First-principles data

PBE gives molybdenum phosphide (MoP) (space group P6₃/mmc, #194) (started as NiAs type) an atomic volume of 14.5 A^3/atom. When MoP (P-6m2) is measured, the volume is 14.35 Å³/atom (diffraction).
RPBE predicts that SnSi7 (space group R3) has an atomic volume of 20.4 A^3/atom.
rigid-ion Morse (force field) gives O₈Si₃Sn (space group Pmm2, #25) (+2% uniaxial strain along [001]) an atomic volume of 9.3 A^3/atom.
Stillinger-Weber (force field) gives Cd5HgSe3Te3 (space group Cm) (+0.5% uniaxial strain along [100]) an atomic volume of 30.9 A^3/atom.
GFN1-xTB (tight binding) gives N₁₁Sc₃Si₆ (space group P4bm, #100) an atomic volume of 12.1 A^3/atom.
PBE predicts that Pt (space group Fm-3m) has an atomic volume of 15.6 A^3/atom. Experimentally, it has a volume of 15.08 Å³/atom (diffraction).
r2SCAN+D3(BJ)-ATM+SOC predicts that tungsten carbide (WC) (space group Fm3̄m, #225) has an atomic volume of 10.3 A^3/atom. Experiment gives WC (P-6m2) a volume of 10.32 Å³/atom (diffraction).
PBEsol predicts that Ge₃SrZn₆Zr (space group P6̄, #174) has an atomic volume of 17.6 A^3/atom.
PBE gives CN₃TaW₃ (space group P3m1, #156) an atomic volume of 10.6 A^3/atom.
PBEsol predicts that Se₅Ta₂ (space group Pbam, #55) has an atomic volume of 28.3 A^3/atom.
PBE predicts that In2AlAsSb2 (space group Pm) (+0.5% biaxial strain in the (010) plane) has an atomic volume of 32.2 A^3/atom.
PBE gives C16 Zr2Ni (space group I4/mcm) an atomic volume of 18.4 A^3/atom. In experiments on Zr2Ni (I4/mcm), the volume is 18.32 Å³/atom (diffraction).
revPBE gives HfZr (space group P6̄m2, #187) (-1% biaxial strain in the (0001) plane) an atomic volume of 23.1 A^3/atom.
PBEsol+U predicts that O₆Pb₂SnTi (space group Fm3̄m, #225) has an atomic volume of 12.9 A^3/atom.
PW91+U predicts that cubic perovskite BaMoO3 (space group Pm-3m) (at 5 GPa) has an atomic volume of 13.2 A^3/atom.
LDA predicts that AsGa₂N (space group P3m1, #156) has an atomic volume of 16.4 A^3/atom.
PBEsol gives CdSe₂TeZn₂ (space group Imm2, #44) an atomic volume of 21.2 A^3/atom.
PET-OMat-S (machine-learned potential) gives CsCl-type AlSc an atomic volume of 19.3 A^3/atom.
vdW-DF-cx gives CaCl2-type calcium bromide (+1.2% biaxial strain in the (100) plane) an atomic volume of 32.6 A^3/atom. Experiment gives unstrained CaBr2 (Pnnm) a volume of 32.74 Å³/atom (diffraction).
optB88-vdW predicts that N₂TaTi (space group Imm2, #44) has an atomic volume of 10.4 A^3/atom.
PET-OMAD-S+D3(BJ) (machine-learned potential) predicts that Ge₅N₈Si (space group R3̄m, #166) (-2.4% uniaxial strain along [1-100]) has an atomic volume of 9.4 A^3/atom.
PBEsol predicts that GaN₈ScY₆ (space group P2/m, #10) has an atomic volume of 13.3 A^3/atom.
PBEsol gives Cd₄S₃Te (space group P4̄3m, #215) (+1.6% uniaxial strain along [111]) an atomic volume of 27.1 A^3/atom.
LDA gives H₂OSn₂ (space group C2/m, #12) (-0.75% biaxial strain in the (010) plane) an atomic volume of 14.8 A^3/atom.
LDA predicts that wurtzite cadmium oxide has an atomic volume of 15.4 A^3/atom. In experiments on CdO (Fm-3m), the volume is 12.94 Å³/atom (diffraction).
PBE+D3(BJ) gives Al₂B₂PSb₃ (space group P6̄m2, #187) an atomic volume of 20.2 A^3/atom.
PET-OMat-S (machine-learned potential) gives Pb₄S₄SnTe (space group R3m, #160) (+1.5% uniaxial strain along [010]) an atomic volume of 28.3 A^3/atom.
PW91 predicts that Al₂AsCaGa (space group P3m1, #156) (-3% uniaxial strain along [0001]) has an atomic volume of 21.9 A^3/atom.
SevenNet-l3i5 (machine-learned potential) gives SrCl2 (space group I41/amd) an atomic volume of 37.9 A^3/atom. In the lab, SrCl2 (Fm-3m) shows a volume of 28.23 Å³/atom (diffraction).
optB88-vdW predicts that bcc iron (space group Im3̄m, #229) has an atomic volume of 11.2 A^3/atom. As measured, it has a volume of 11.70 Å³/atom (8 K, diffraction).
SevenNet-0 (machine-learned potential) predicts that BaMnNbP₂ (space group I4̄m2, #119) has an atomic volume of 20.6 A^3/atom.
r2SCAN gives Br₁₂Cs₃In₂Li₂Rb (space group R3m, #160) an atomic volume of 32.9 A^3/atom.